Formula; Method; Lattice constant a [Å]; Lattice constant c [Å]; expt.
zircon-type LuPO4; r2SCAN0; 6.775; 5.932; a = 6.792, c = 5.954 Å (diffraction)